Simulation summary

r2SCAN + spin-orbit coupling run on C6H2KN3O7 in P2_1/m finished: undoped conductivity over relaxation time (900 K) = 4.6e-05 ×10¹⁸ per Ω m s
r2SCAN+U+rVV10 shifted to the HSE06 gap run on NiPdI4 in C2/m finished: calculated onset above band gap = 0.37 eV, onset of direct absorption at 10 per μm = 1.44 eV, direct absorption at 589 nm = 11 per μm, efficiency of an ideal solar cell 0.5 μm thick by direct absorption = 16.0 %
r2SCAN+rVV10 run on RuAl(110) coating on quartz-type SiO2(0001) finished: spacing = 3.18 Å
r2SCAN meta-GGA run on IrMn2 in Pnma, 193Ir Mössbauer effect finished: quadrupole splitting (Ir) = 1.13 mm/s, field gradient Vzz (Ir) = 7.30 ×10²¹ V/m², field gradient's asymmetry (Ir) = 0.21
AM05 run on α-germanium monotelluride finished: isotropic shear modulus = 31.2 GPa, isotropic Young's modulus = 73.9 GPa, isotropic Poisson's ratio = 0.186, elastic constant C11 = 101 GPa, elastic constant C12 = 16.1 GPa, elastic constant C13 = 22.1 GPa; vs experiment: shear modulus = 23.4 GPa (ultrasonic pulse-echo time of flight), Young's modulus = 58.5 GPa (rhombohedral, ceramic, 300 K, derived from ultrasonic sound velocities), Poisson's ratio = 0.27 (resonant ultrasound spectroscopy at room temperature)
r2SCAN + spin-orbit coupling run on GaVTi2 in P4/mmm finished: magnetic anisotropy constant = 0.028 MJ/m³, magnetic anisotropy energy = 0.011 meV per magnetic atom
r2SCAN meta-GGA run on Au2EuGe2 in I4/mmm finished: field gradient's asymmetry (Eu) = 0.23, field gradient Vzz (Au) = -5.11 ×10²¹ V/m², field gradient's asymmetry (Au) = 0.01
r2SCAN meta-GGA run on TiSnP2O8 in P2_1/m finished: rms displacement along one axis at 0 K (Ti) = 0.039 Å, rms displacement along one axis at 0 K (Sn) = 0.041 Å, rms displacement along one axis at 0 K (P) = 0.041 Å, rms displacement along one axis at 0 K (O) = 0.059 Å
r2SCAN with HSE06 band edges run on alpha-quartz germania, germanium interstitial (remark: further charges may be stable) finished: transition level above valence band (+4/+2) = 1.49 eV, transition level below conduction band (+4/+2) = 3.97 eV
r2SCAN+rVV10 run on CsHgScTe3 in Cmcm finished: field gradient Vzz (Hg) = -12.0 ×10²¹ V/m², field gradient's asymmetry (Hg) = 0.77
HSE06 + spin-orbit coupling run on BiLi6KO6 in R-3m, valence-band holes finished: Seebeck coefficient at 900 K (doping 1e+18 per cm³) = 825 μV/K, Seebeck coefficient at 900 K (doping 1e+19 per cm³) = 626 μV/K, Seebeck coefficient at 900 K (doping 1e+20 per cm³) = 428 μV/K, Seebeck coefficient at 900 K (doping 1e+21 per cm³) = 230 μV/K
r2SCAN+rVV10 run on AuPtBaSb2 in P2_1/m, 197Au Mössbauer effect finished: quadrupole splitting (Au) = -0.75 mm/s, field gradient Vzz (Au) = -7.11 ×10²¹ V/m², field gradient's asymmetry (Au) = 0.04
r2SCAN with HSE06 band edges run on AlZn2AgSe4 in I-42m, manganese dopant on a zinc site, at the defect's most favorable μ limit (remark: further charges may be stable) finished: formation energy with Fermi level in mid gap = -0.02 eV
r2SCAN+rVV10 run on Cs2HgNbBr6 in R-3m finished: mean Bader charge (Cs) = 0.87 e, mean Bader charge (Hg) = 0.01 e, mean Bader charge (Nb) = 1.96 e, mean Bader charge (Br) = -0.62 e
r2SCAN meta-GGA run on LaMgAuP2 in P3m1 finished: field gradient Vzz (Au) = 13.9 ×10²¹ V/m², field gradient's asymmetry (Au) = 0.00, quadrupole coupling size (Au) = 184 MHz, highest NQR line (Au) = 91.8 MHz
r2SCAN meta-GGA run on Pd8AuSb2 in Cm finished: field gradient Vzz (Au) = 10.2 ×10²¹ V/m², field gradient's asymmetry (Au) = 0.39, quadrupole coupling size (Au) = 134 MHz, highest NQR line (Au) = 68.9 MHz